{"formula": "Li (metallic lithium)", "sg": "Im-3m, #229", "measured": "volume = 21.61 Å³/atom (293 K, diffraction)", "xc": "PBEsol", "cell volume per atom [Å³ per atom]": 20.2}
{"formula": "MgO (magnesia)", "measured": "volume = 9.34 Å³/atom (296 K, diffraction)", "xc": "PET-OMat-S+D3(BJ) (machine-learned potential)", "cell volume per atom [Å³ per atom]": 9.3}
{"formula": "Ti₂AgAl", "sg": "P3m1, #156", "xc": "PET-MAD-S 1.6 (machine-learned potential)", "G_Hill [GPa]": 19.89, "polycrystalline Young's modulus (Hill) [GPa]": 55.61, "single-crystal elastic constant C11 [GPa]": 103.6, "single-crystal elastic constant C12 [GPa]": 88.44, "single-crystal elastic constant C13 [GPa]": 62.80, "single-crystal elastic constant C33 [GPa]": 193.1}
{"formula": "Nb₂CAs MAX phase", "xc": "PBE", "enthalpy of formation [eV/atom]": -0.72}
{"formula": "Ge₃C", "sg": "P-4m2, #115", "xc": "PET-OMAD-S (machine-learned potential)", "cell volume per atom [Å³ per atom]": 16.8}
{"formula": "zinc-blende AlP", "sg": "F-43m", "measured": "zone-centre TO phonon = 54.6 meV (300 K)", "xc": "GFN1-xTB (tight binding)", "remark": "without LO-TO splitting", "highest Γ-point phonon frequency [cm-1]": 369}
{"formula": "NbH₂ (niobium dihydride)", "sg": "Fm-3m, #225", "case": "on the lattice of VH2", "xc": "PBEsol", "near-Fermi-level density of states (DOS, window half-width ≈ 0.2 eV) [states/eV per atom]": 0.233, "Fermi velocity averaged over the Fermi surface [10⁵ m/s]": 7.087, "ħω_p (directional average) [eV]": 7.373, "(ρλ)_avg over directions [10⁻¹⁶ Ω m²]": 6.802}
{"formula": "In2ScN3", "sg": "P-3m1", "xc": "PBEsol", "crystal density [g/cm^3]": 7.238, "⟨d_NN⟩ [angstrom]": 2.284, "lattice constant a [angstrom]": 3.263, "length of lattice vector c [angstrom]": 7.879, "mean Sc-site bond distance (CN = 6) [angstrom]": 2.249}